Calculated properties

| Crystal | Space group | Case | Theory | Computed band gap [eV] | experimental value |
|---|---|---|---|---|---|
| Ga4Se3S | C2/m | 2D form, 2L | r²SCAN-L | 1.94 | - |
| Rb5Cl4I | I4/mmm | (100) surface, 9.6 Å film | HSE06 hybrid DFT | 4.06 | - |
| Cd2Ta2O7 | C2/m | - | DFT (PBEsol) | 3.11 | Cd2Ta2O7 (Fd-3m): band gap 3.35 eV |
| InTe | Pnnm | - | HSE06 hybrid DFT | 0.00 | InTe (I4/mcm): band gap 0.22 eV (polycrystal, optical absorption) |
| Ir3Cu2 | R-3m | (10-11) face, thickness t = 6.9 Å | HSE06 hybrid DFT | 0.00 | - |
| AlSiSe | C2/m | - | r²SCANh | 1.89 | - |
| YZr2N3 | I4/mmm | (001) surface, 20.9 Å film | HSE06 hybrid DFT | 0.00 | - |
| HfNiPdSn | F-43m | - | HISS | 0.00 | - |
| NaCuBrI | P3m1 | (11-20) face, thickness t = 8.7 Å | HSE06 hybrid DFT | 3.37 | - |
| TiNb | I4/mmm | - | vdW-DF2 | 0.00 | - |
| Nb2Co2In | P4/mbm | (101) face, thickness t = 4.2 Å | HISS | 0.00 | - |
| IrB | P4/nmm | (100) face, thickness t = 4.3 Å | HISS | 0.00 | - |
| Cu3Si | P63/mmc | - | DFT (PBEsol) | 0.00 | - |
| Sr8Si3GeO16 | P1 | - | sX-LDA | 5.72 | - |
| CaYPt2 | Amm2 | - | HSE06 hybrid DFT | 0.00 | - |
| Hf2TiSnS8 | C2/m | 2D form, layer number N = 1 | HSE06+D3(BJ) | 1.45 | - |